DFT results

Crystal & Space group & Case & Functional & Remark & Result & observed \\
\hline
W3N & P6322 & on the lattice of Ti3N & rev-vdW-DF2 & - & average DOS within approximately ±0.2 eV of the Fermi level 0.550 states/eV per atom & - \\
AlY2N3 & Immm & biaxial ε∥ = +0.8%, (010) plane & PBEsol & - & calculated VBM–CBM gap 0.53 eV & - \\
AuRb2Cl & Fm-3m & - & PET-OMat-S (machine-learned potential) & - & bulk modulus B 13 GPa & - \\
Sn2CaSrN4 & P4mm & - & PBEsol & - & calculated VBM–CBM gap 0.58 eV & - \\
Al2SrTe4 & I422 & - & HSE06 & - & calculated VBM–CBM gap 2.21 eV & - \\
AlN & P4_2/mnm & ε_[110] = -3%, uniaxial & SCAN & - & strain energy 9.829 meV per atom; uniaxial normal stress (compression negative) -9.556 GPa & - \\
GaAlNAs & Pmn21 & - & vdW-DF-C09 & - & average DOS within approximately ±0.2 eV of the Fermi level 0.102 states/eV per atom & - \\
HfZn2O4 & C2/m & - & PBEsol & without LO-TO splitting & highest Γ-point phonon frequency 727 1/cm & - \\
Co3NbS4 & P-43m & - & PBEsol & not the ground state; doubtful: the run may have ended in a false, metastable or unconverged electronic or spin state & minimum optical phonon frequency ω_min at the Γ point (imaginary modes negative) 106.3 1/cm & - \\
GaMg2KO4 & I-42m & - & PBEsol & doubtful & harmonic average of the effective mass of holes over crystal directions 1.719 m_e & - \\
Pb4NiIr & P4/mmm & - & PBEsol+DMFT & - & largest persistent d-electron local moment in the paramagnet 0.063 μ_B; maximum instantaneous local moment of a d shell 0.962 μ_B; quasiparticle mass enhancement factor m*/mb 1.098 & - \\
BaPdSb & P-6m2 & - & PBEsol & - & calculated VBM–CBM gap 0.00 eV & - \\
Pt5Mn & Cmmm & - & HSE06 & - & cell volume per atom 15.1 Å³/atom & - \\
AlCsS2 & Ama2 & - & rev-vdW-DF2 & - & cell volume per atom 34.4 Å³/atom & - \\
V2ZnO6 & C2 & shear strain of +3.6% between the [010] and [001] directions & PBEsol & - & static relative permittivity 12.4 & unstrained V2ZnO6 (C2/m): static permittivity = 14.6 (polycrystal, microwave dielectric measurement) \\
Ti6Ta3ZrHf2 & Cmmm & - & PET-OMat-S (machine-learned potential) & - & heat of formation 0.07 eV per atom & - \\